Computed values

crystal  space group  system  expt.  method  remark  result
Zr4CoAg  P4/mcc, No. 124  -  -  r2SCAN  -  crystallographic density Dx 7.40 g/cm³; energy above the lowest-energy combination of other phases 65 meV per atom; cohesion energy 5.15 eV atom⁻¹; total density of states (TDOS) at EF 1.00 per eV per atom
Li4CrTiO6  C2, No. 5  (10-1)-oriented surface  -  r²SCAN+U  -  H adsorption energy at an anion site -1.16 eV
Be2Sn2AsP3  C2, No. 5  indium atom occupying a beryllium lattice site  -  a hydrogen-like model (on r²SCAN's band mass)  a hydrogen-like estimate  donor level below the CBM (HSE06) 0.03 eV; depth of the deepest CTL from the closest band edge (HSE06 hybrid functional) 0.03 eV
Pb2Sb2Te5  P-3m1, No. 164  -  -  r²SCAN+rVV10  -  net magnetization 0.0 Bohr magnetons per atom
MgZnSi2P4  I-4, No. 82  -  -  r2SCAN  -  bulk modulus B 86 GPa
DyCu4Al8  I4/mmm, No. 139  hydrogen interstitial defect  -  revTPSS  in a cell of 13 atoms  H–host binding energy for a single guest atom -0.69 eV; V(host + one H atom) − V(host) 2.7 Å^3
VOBr  Pmmn  -  density 4.53 g/cm³ (X-ray density)  r²SCAN+rVV10  -  crystallographic density Dx 4.54 g/cm³; energy above the lowest-energy combination of other phases 15 meV per atom; cohesion energy 5.08 eV atom⁻¹
KAg2SbS4  I-42m  -  volume 25.01 Å³/atom (diffraction)  r²SCAN+rVV10  -  atomic volume 25 A^3/atom
NaHg2O2I  P6_222, No. 180  -  -  r²SCAN+rVV10  -  crystallographic density Dx 7.62 g/cm³; energy above the lowest-energy combination of other phases -36 meV per atom; cohesion energy 2.47 eV atom⁻¹
Ag2CdSiTe4  I-4, No. 82  carriers: holes  -  HSE06  -  mh* in the lightest direction (HSE06) 0.50 m0; HSE06 hole effective mass along the heaviest direction 0.59 m0; assured HSE06 hole DOS effective mass 0.68 m0; hole Fermi surface complexity factor (HSE06) 1.3; assured p-type complexity factor at the HSE06 level 1.3; minimum vertical separation between the two highest valence bands near the VBM (HSE06) 0.01 eV
Ba2Ga2Ti4O13  C2/m, No. 12  -  -  r²SCAN+U  -  theoretical minimum direct band gap 3.58 eV
CdPbSbAs  Cc, No. 9  -  -  r²SCAN+rVV10  -  atomic volume 33 A^3/atom
HoTh2Si2  P4/mbm, No. 127  -  -  r2SCAN  4f moments left out  net magnetization 0.0 Bohr magnetons per atom
Li2Mn3Si3O10  C2/c, No. 15  -  -  r²SCANh  -  theoretical electronic band gap 3.9 eV
Ba3SnP3  P2_1/c, No. 14  -  -  r2SCAN  -  high-frequency dielectric constant 9.24
Bi2Se2S  Pnma  -  -  r²SCAN+rVV10  -  net magnetization 0.0 Bohr magnetons per atom
Ag3TaS4  P-43m, No. 215  -  -  r2SCAN  -  ΔEf -0.6 eV atom⁻¹
rubidium metavanadate (RbVO3)  Pbcm, No. 57  -  -  r2SCAN  -  net magnetization 0.0 Bohr magnetons per atom
Y3ZrO6  R3, No. 146  non-spin-polarized  -  r2SCAN  -  ΔEf -3.7 eV atom⁻¹
Rb2Mo3O10  C2/c  -  -  r2SCAN  -  net magnetization 0.0 Bohr magnetons per atom
La15LuCu16O48  R3  -  -  r²SCAN+U  -  net magnetization 0.0 Bohr magnetons per atom
Rh2O3(II)-type diindium trioxide  -  -  In2O3 (D5_3, Ia-3): density 7.179 g/cm³; In2O3 (cubic, Ia-3): cohesive energy 2152 kJ/mol (atomization energy at 0 K)  r2SCAN  -  crystallographic density Dx 7.47 g/cm³; energy above the lowest-energy combination of other phases 39 meV per atom; cohesion energy 4.48 eV atom⁻¹
Zn4V2O9  P2_1, No. 4  -  -  r²SCAN+U  -  surface V_O formation energy 3.67 eV
Ta5W2  R-3m, No. 166  (10-17)-oriented surface  -  r²SCAN+rVV10  -  work function Φ 4.9 eV
Bi2MgTe4  R-3m  -  -  r2SCAN  -  ΔEf -0.5 eV atom⁻¹
Pb31SnSe32  Pm-3m, No. 221  -  -  r²SCAN+rVV10  -  theoretical electronic band gap 0.4 eV
Pd4Cu3Si  I4/mmm, No. 139  -  -  r2SCAN  -  bulk modulus B 182 GPa
SrNiGe3  I4mm  (100) surface, no spin  -  r2SCAN  -  surface energy σ 0.8 J/m²
Lu7Bi8RuO32  P1, No. 1  -  -  B3LYP  -  atomic volume 14 A^3/atom
MnSi2Te4  R-3m  -  -  r²SCAN+rVV10  -  net magnetization 0.0 Bohr magnetons per atom
Ca16V15MoO48  P-1  -  -  r²SCAN+U  -  atomic volume 11 A^3/atom
Na2Zn2O3  P4_32_12, No. 96  (110)-oriented surface  -  r2SCAN  -  surface energy σ 0.8 J/m²